First-principles data

Dy₂GeI₂ in R3̄m by DFT-HSE06 (remark: 4f levels left out) → computed electronic band gap 0.44 eV
Ca₂MgZn₂ in P4/mbm by DFT-r2SCAN → computed electronic band gap 0.00 eV
CsPb₂Cl₉ in P6₃/mmc by DFT-HSE06 → computed electronic band gap 2.25 eV
YAuSb in F4̄3m by DFT-r2SCAN → computed electronic band gap 0.00 eV
Ba₃Cu₂As₂F₂ in R3̄m by DFT-r2SCAN → computed electronic band gap 0.28 eV
dithallium oxide (Tl₂O) in P3̄m1 by r2SCAN+rVV10 → computed electronic band gap 0.63 eV
CuSe2 in Pa-3 by DFT-r2SCAN → computed electronic band gap 0.00 eV [experiment: band gap = 0 eV (a metal, no gap)]
NbVO₂F₆ in Amm2 by DFT-HSE06 → computed electronic band gap 3.91 eV